DFT results

Experiment gives GaSe (R3m) a band gap of 2.3 eV (film, doped, 3 layers, 77 K, Scanning tunnelling spectroscopy).
Task: estimate the HSE06+D4 result for an atomically thin sheet of 3R-GaSe (3-layer).
Answer: computed min. direct gap 2.093 eV

Task: estimate the HSE06 hybrid DFT result for the AlBN₂(010) surface in Pmc2₁ (d_slab = 5.0 Å).
Answer: computed min. direct gap 3.001 eV